## copper(I) dicyanamide (space group Cmcm), under biaxial strain of +1% in the (001) plane
HSE06+D3 results
mean atomic volume: 14.8 Å³ per atom

## Al₅PBi₂Sb₂ (space group R3m), under biaxial strain of -0.8% in the (0001) plane
LDA results
mean atomic volume: 27.7 Å³ per atom

## CaAgCuSi2 (space group F222)
r²SCAN results
mean atomic volume: 17.6 Å³ per atom

## MgZr₂Ta (space group Cmmm)
PBEsol results
mean atomic volume: 20.8 Å³ per atom

## La₅YAu₄Ag₂ (space group I4mm)
PET-OMat-S (machine-learned potential) results
mean atomic volume: 26.9 Å³ per atom

## Cd₆SSeTe₄ (space group P3m1)
LDA results
mean atomic volume: 24.6 Å³ per atom

## V₂In (space group I4/mmm), uniaxial strain ∥ [001]: +1.5%
r2SCAN+rVV10 results
mean atomic volume: 15.8 Å³ per atom

## cadmium tetraphosphide (space group P2₁/c)
PET-MAD-S 1.6 (machine-learned potential) results
mean atomic volume: 20.7 Å³ per atom
lab value: volume 20.67 Å³/atom (diffraction)

## NaInSnF₆ (space group P312), under biaxial strain of +1% in the (0001) plane
WC results
mean atomic volume: 18.0 Å³ per atom

## Nb₃Ru (space group Immm)
PBEsol results
mean atomic volume: 16.4 Å³ per atom

## Sc₂Sb (space group P4/nmm)
r2SCAN+D3(BJ)+SOC results
mean atomic volume: 22.7 Å³ per atom
lab value: volume 23.09 Å³/atom (293 K, diffraction)

## Zr₂MgAl (space group Pmmm)
SCAN results
mean atomic volume: 20.5 Å³ per atom

## D022 vanadium trialuminide (space group I4/mmm)
LDA results
mean atomic volume: 14.1 Å³ per atom

## RbZn₂BO₃Cl₂ (space group R32)
PBEsol results
mean atomic volume: 21.4 Å³ per atom

## NaPtPS₄ (space group I4/mcm), under 1.5 GPa
r²SCAN results
mean atomic volume: 22.3 Å³ per atom

## CrRh2Sn (space group I4/mmm)
MS0 results
mean atomic volume: 14.8 Å³ per atom

## Nb₄Cu₃ (space group P6/mmm)
PBEsol results
mean atomic volume: 14.9 Å³ per atom

## ScAgGa (space group Imm2)
r2SCAN+SOC results
mean atomic volume: 18.5 Å³ per atom

## ordered Ba₀.₅Sr₀.₅Si₂ (space group C222₁)
LDA results
mean atomic volume: 23.1 Å³ per atom

## In2SSe2 (space group Imm2)
PET-MAD-S 1.6+D3(BJ) (machine-learned potential) results
mean atomic volume: 28.0 Å³ per atom

## MgZn₂S₂Te (space group Imm2)
PBEsol results
mean atomic volume: 23.2 Å³ per atom

## Fe3PtNi2 (space group Cmmm)
r²SCAN results
mean atomic volume: 12.1 Å³ per atom

## tungstia (space group Pm-3m)
HSE06 results
mean atomic volume: 13.5 Å³ per atom
lab value: WO3 (P21/c): volume 13.24 Å³/atom (diffraction)

## FeAuF₆ (space group R-3), under biaxial strain of +1.6% in the (10-10) plane
MACE-MPA-0 (machine-learned potential) results
mean atomic volume: 14.9 Å³ per atom

## diantimony trisulfide (space group P2₁/c)
PET-OMat-S+D3(BJ) (machine-learned potential) results
remark: doubtful: it relaxed to a cell whose proportions differ from the given one's by over 8%
mean atomic volume: 23.8 Å³ per atom
lab value: Sb2S3 (Pnma): volume 24.38 Å³/atom (293 K, diffraction)

## ordered GaP₀.₈As₀.₂ (space group I-4m2)
PET-OMAD-S (machine-learned potential) results
mean atomic volume: 20.6 Å³ per atom

## barium digermanate (space group C2/c)
PBEsol results
mean atomic volume: 12.9 Å³ per atom

## HfZr₅C (space group Cm)
r²SCAN results
mean atomic volume: 21.1 Å³ per atom

## orthorhombic barium silicide (space group Pnma)
PBEsol results
mean atomic volume: 27.7 Å³ per atom
lab value: volume 29.03 Å³/atom (diffraction)

## MgB₂C₂ (space group Pnnm)
HSE06 results
mean atomic volume: 9.2 Å³ per atom

## WNbMo₄ (space group P-3m1)
PET-OMat-S (machine-learned potential) results
mean atomic volume: 16.2 Å³ per atom

## VPd₂Pt (space group P4/mmm)
SevenNet-0 (machine-learned potential) results
mean atomic volume: 14.9 Å³ per atom